Computed values

PbSi$_{2}$ (space group P3m1); r2SCAN; enthalpy of formation: 0.36 eV atom⁻¹
HgMnSSe (space group Cm), biaxially strained by +4.5% in the (001) plane, cell otherwise fixed; PBEsol; average nearest-neighbour interatomic distance: 2.483 Å; minimum distance from Mn to its nearest neighbors: 2.383 Å; maximum distance from Mn to its first-shell neighbors: 2.593 Å
geikielite (MgTiO$_{3}$); PET-OMAD-S+D3(BJ) (machine-learned potential); volume per atom: 10.0 Å³ per atom [expt.: volume 10.25 Å³/atom (diffraction)]
wurtzite CdSe (space group P6$_{3}$mc); MACE-MPA-0+D3(BJ) (machine-learned potential) (remark: without LO-TO splitting); highest-frequency Γ mode without LO–TO splitting: 175 cm⁻¹
WTi$_{3}$Si$_{4}$ (space group Pmm2); PBE; enthalpy of formation: -0.39 eV atom⁻¹
K$_{2}$TaNbO$_{6}$ (space group R3m); PBE0@PBE; computed E$_{g}$^dir: 4.760 eV
TiCo$_{2}$Ni (space group P4/mmm), (100) plane strained biaxially by -0.8%; MACE-MPA-0 (machine-learned potential); energy difference ΔE with respect to the unstrained lattice: 1.618 meV atom⁻¹; mean in-plane normal stress in the tension-positive convention: -2.796 GPa
GeSi3 (space group P2/m), -1% uniaxial strain along [100]; PET-OMAD-S (machine-learned potential); volume per atom: 20.5 Å³ per atom
ZnRhP$_{2}$ (space group R3m); PET-OMat-S (machine-learned potential); bulk modulus K: 88 GPa
Sr$_{2}$HfSnO$_{6}$ (space group I4/m), uniaxial [110] strain of -3%; PBE0@PBE; computed E$_{g}$^dir: 6.489 eV
Y$_{2}$Al$_{3}$BN$_{6}$ (space group P3m1); PBE; ρ$_{calc}$: 3.974 g/cm^3; average nearest-neighbour interatomic distance: 1.869 Å; unit cell dimension a: 3.279 Å; lattice constant c: 15.87 Å; average Y-site bond length (4 nearest neighbors): 2.174 Å
FeCo$_{2}$ (space group R3m), (10-10) plane strained biaxially by -1.5%; PBEsol; lattice constant c: 10.86 Å; ρ$_{calc}$: 8.884 g/cm^3; average nearest-neighbour interatomic distance: 2.360 Å; minimum distance from Fe to its nearest neighbors: 2.233 Å; maximum distance from Fe to its first-shell neighbors: 2.815 Å; strain perpendicular to the (10-10) plane: 1.190 %
ZrSeTe, atomically thin sheet; rSCAN; DOS within ~0.2 eV of E$_{F}$: 0.206 states/eV per atom
Cd$_{2}$Sn$_{2}$AsP$_{3}$ (space group Cm); HSE03 (remark: doubtful: it includes the strain energy of another functional's geometry); energy difference ΔE with respect to the C2 ordered configuration: 31.61 meV atom⁻¹
Cr$_{2}$SeTe (space group P4mm), uniaxial [100] strain of +0.8%; PBEsol; magnetic moment: 0.18 μB per atom
CaTiO3 (space group Pm-3m), on the lattice of PbTiO3; PBE; average nearest-neighbour interatomic distance: 2.149 Å; average Ca-site bond length (12 nearest neighbors): 2.806 Å
SnHfO$_{4}$ (space group Cmmm); r2SCAN; ρ$_{calc}$: 8.128 g/cm^3; average nearest-neighbour interatomic distance: 2.071 Å; unit cell dimension a: 6.769 Å; cell parameter along the b axis: 6.819 Å; lattice constant c: 3.198 Å; average Hf-site bond length (6 nearest neighbors): 2.075 Å
MgO, atomically thin sheet; r2SCAN; conduction band minimum below the vacuum level: 1.68 eV
K2AgF4 (space group I4/mmm); r2SCAN; DOS within ~0.2 eV of E$_{F}$: 0.361 states/eV per atom
In$_{2}$Ga$_{3}$Al$_{3}$N$_{8}$ (space group Pm), (100) plane strained biaxially by +0.5%; PBEsol; hole effective mass (harmonic mean over directions): 0.530 m₀; energy difference ΔE with respect to the unstrained lattice: 0.510 meV atom⁻¹; mean in-plane normal stress in the tension-positive convention: 1.490 GPa
S (space group P3$_{1}$21), (0001) plane strained biaxially by +0.75%; revPBE+D3; volume per atom: 25.9 Å³ per atom [expt.: unstrained S (Fddd): volume 25.76 Å³/atom (298 K, diffraction)]
high quartz (SiO$_{2}$), (0001) plane strained biaxially by -1.2%; PBE; static dielectric constant κ: 4.6 [expt.: unstrained SiO2 (amorphous, fused silica): static permittivity 3.78]
FeCo$_{2}$Ni$_{3}$ (space group P4mm); PBEsol; enthalpy of formation: 0.00 eV atom⁻¹
In3ScAl2N6 (space group P31m); AM05; hole effective mass (harmonic mean over directions): 0.555 m₀
CdZnO$_{2}$ (space group P3m1), (0001) plane strained biaxially by -2.4%; PBE (remark: without LO-TO splitting); highest-frequency Γ mode without LO–TO splitting: 541 cm⁻¹
HfZrNb$_{2}$N$_{4}$ (space group Pmm2); r2SCAN; ρ$_{calc}$: 9.474 g/cm^3; average nearest-neighbour interatomic distance: 2.232 Å; unit cell dimension a: 3.063 Å; cell parameter along the b axis: 5.515 Å; lattice constant c: 5.309 Å; average Zr-site bond length (6 nearest neighbors): 2.261 Å
La5YO9 (space group P3m1); SevenNet-l3i5 (machine-learned potential); enthalpy of formation: -3.43 eV atom⁻¹
Pb$_{5}$STe$_{4}$ (space group I4/mmm); HSE06; computed E$_{gap}$: 0.89 eV
Zn$_{2}$SSe (space group P4/nmm); LDA; volume per atom: 16.7 Å³ per atom
L12 Ni3Ge (space group Pm-3m), on the lattice of Ni3Mn; PET-OMat-S (machine-learned potential); lowest zone-centre optic mode frequency (negative when imaginary): 168.8 cm⁻¹
Ge$_{9}$Si$_{7}$ (space group Pm); HSE06@PBE; computed E$_{gap}$: 0.77 eV
ZrO$_{2}$ (space group Pca2$_{1}$); LDA (remark: doubtful: it includes the strain energy of another functional's geometry); total energy relative to the CaF₂-type structure: -18.41 meV atom⁻¹